Calculated properties

We ran HSE on Pb substituting for Mg (site 1 of 2) in clinopyroxene MgGeO3 in C2/c (8.33% Pb) and found that its unit cell dimension a is 9.724 Å, its length of lattice vector b is 9.155 Å, its lattice parameter c is 5.216 Å, its average distance from the impurity site to the 6 nearest atoms is 2.411 Å and its volume change per atom is 4.158 %.
We ran GGA-PBEsol on a neutral Mn interstitial (Mn_i) in MnZnF4 in Pnc2 (24-atom supercell) (remark: not the ground state) and found that its cell spin magnetic moment is 25 μ_B and its maximum site-projected spin moment is 4.315 μ_B.
When KSn2S4 in Cm is calculated with HSE, the calculated density is 3.180 g/cm^3, the nearest-neighbor distance averaged over all atoms is 2.508 Å, the unit cell dimension a is 6.328 Å, the length of lattice vector b is 18.41 Å, the lattice parameter c is 7.292 Å and the cell angle beta (conventional cell) is 95.46 °.
We ran GGA-PBEsol on a neutral Se vacancy (V_Se) (next to 4 In and 2 Sn) in InSn3Se4 in P4/mmm (32-atom supercell) and found that its density of electronic states g(E) within roughly 0.4 eV on either side of the Fermi level is 0.235 states/eV per atom.
We ran GFN1-xTB (tight binding) on Ta substituting for Zr (site 1 of 2) in Zr2Pt2Se7Te in P3m1 (1 in 6) (remark: doubtful: it relaxed to a cell whose proportions differ from the given one's by over 8%) and found that its density of electronic states g(E) within roughly 0.4 eV on either side of the Fermi level is 0.702 states/eV per atom.
We ran r²SCAN+SOC on the Sc2PdCu(110) surface in P4/mmm (6.9 Å thin film) and found that its density of electronic states g(E) within roughly 0.2 eV on either side of the Fermi level is 0.862 states/eV per atom.
We ran r²SCAN on a neutral Zn vacancy (V_Zn) in Ca3ZnO4 in Cmmm (32-atom supercell, elemental reference states) and found that its defect formation enthalpy ΔH_f is 5.34 eV.
When the ZrS(100) surface in P4/nmm (16.1 Å thin film) is calculated with GGA-PBEsol, the specific surface energy is 1.30 J m⁻².
We ran CAM-B3LYP on Cd2HgTe3 in Cmc2_1 and found that its calculated E_gap is 3.34 eV.
When the Pd2AuCu2(001) surface in C2/m (12.9 Å thin film) is calculated with HSE, the calculated E_gap is 0.00 eV.
We ran r²SCAN on ordered Ag4In0.5Ga0.5SnSb2 in Fmm2 (remark: doubtful: it includes the strain energy of another functional's geometry) and found that its ΔE_mix vs. Pmm2 Ag4InSnSb2 and Pmm2 Ag4GaSnSb2 is 10.27 meV atom⁻¹.
When MnAu2Ag in I-4m2 is calculated with GGA-PBEsol, the bulk modulus B_0 is 145 GPa.
When NbF4 in I4/mmm is calculated with optPBE-vdW, the V/N is 13.7 Å3/atom.
We ran OFR2 on substitutional Sb on the Sn site (Sb_Sn) in SrMg2SnSi in I4mm (substituted fraction x = 1/5) and found that its density of electronic states g(E) within roughly 0.4 eV on either side of the Fermi level is 0.338 states/eV per atom.
When a sheet of ScBi2SbTe6 in Pm (1 layer) is calculated with HSE06+D3, the calculated smallest valence-to-conduction band gap at the same k-point is 1.645 eV.
When Mo substituting for Si in Ti3C2Si in P63/mmc (1 in 8) is calculated with r²SCAN, the substitutional energy is 2.40 eV.
When a neutral K interstitial (K_i) in KNa2SbCl6 in R3 (30-atom supercell, elemental reference states) is calculated with PET-OMat-S (machine-learned potential), the defect formation enthalpy ΔH_f is -1.02 eV.
As measured, In (I4/mmm) has a volume of 25.49 Å³/atom (diffraction). We ran r²SCAN on In in P6_3/m and found that its V/N is 28.1 Å3/atom.
When Co2AuTe4 in I4_1/amd is calculated with r²SCAN, the unit cell dimension a is 7.717 Å and the lattice parameter c is 10.91 Å.
We ran rev-vdW-DF2 on a sheet of TaV3Te8 in R-3m (2 layers) (remark: doubtful: the cells may differ in a second way, such as a distortion that only some of them made, so their differences needn't come from the stated change) and found that its cleavage energy is 0.30 J m⁻².
We ran HSE on substitutional Ga on the Zn site (Ga_Zn) in AgZn4In in F-43m (substituted fraction x = 1/16) (remark: doubtful) and found that its density of electronic states g(E) within roughly 0.4 eV on either side of the Fermi level is 0.260 states/eV per atom.
We ran GGA-PBEsol on substitutional Rb on the Ba site (Rb_Ba) (6-fold site) in gurimite (Ba3V2O8) (substituted fraction x = 1/6) and found that its cell spin magnetic moment is 1 μ_B and its maximum site-projected spin moment is 0.230 μ_B.
When the LaNi4Si2(101) surface in I4/mcm (12.8 Å thin film) is calculated with r²SCAN, the nearest-neighbor distance averaged over all atoms is 2.387 Å, the film thickness t from the outermost nuclear positions is 12.05 Å and the minimum nearest-neighbour distance is 2.278 Å.
When a neutral La vacancy (V_La) (site 2 of 2) in LaZnAl in Imm2 (24-atom supercell, elemental reference states) is calculated with DFT-LDA (remark: doubtful: it includes the strain energy of another functional's geometry), the defect formation enthalpy ΔH_f is 3.12 eV.
When CrMoPt2Ni12 in Cmmm is calculated with r²SCAN, the density of electronic states g(E) within roughly 0.4 eV on either side of the Fermi level is 1.189 states/eV per atom, the spin polarization near E_F is -31.39 %, the maximum site-projected spin moment is 2.890 μ_B and the ΔE_mix vs. Fmmm CrPtNi6 and Fmmm MoPtNi6 is 7.025 meV atom⁻¹.
When substitutional Bi on the Pt site (Bi_Pt) in K2BaPtO4 in I-4m2 (substituted fraction x = 1/4) is calculated with r²SCAN, the unit cell dimension a is 6.335 Å, the lattice parameter c is 7.086 Å, the average distance from the impurity site to the 4 nearest atoms is 2.121 Å and the volume change per atom is 2.398 %.
We ran GGA-PBEsol on the IrPdSi2(010) surface in P2_1/m (7.0 Å thin film) and found that its work function is 4.82 eV.
We ran PBEsol+D3(BJ) on the K2NaI3(100) surface in Immm (7.2 Å thin film) (remark: doubtful: it includes the strain energy of another functional's geometry) and found that its specific surface energy is 0.36 J m⁻².
When SnPb2P2Se6 in P3 is calculated with HSE (remark: doubtful: it includes the strain energy of another functional's geometry), the ΔE_mix vs. P-3 Sn3P2Se6 and P-3 Pb3P2Se6 is 2.324 meV atom⁻¹.
We ran r²SCAN on the SrZn2P2(11-20) surface in P-3m1 (6.1 Å thin film) and found that its specific surface energy is 0.78 J m⁻².
We ran r²SCAN on neutral antisite U on the Cd sublattice (U_Cd) in β-UCdO4 (24-atom supercell) and found that its cell spin magnetic moment is 4 μ_B and its maximum site-projected spin moment is 0.891 μ_B.
We ran mBEEF on substitutional Sr on the La site (Sr_La) in Mg9LaY2 in R-3m (substituted fraction x = 1/4) and found that its density of electronic states g(E) within roughly 0.4 eV on either side of the Fermi level is 0.787 states/eV per atom.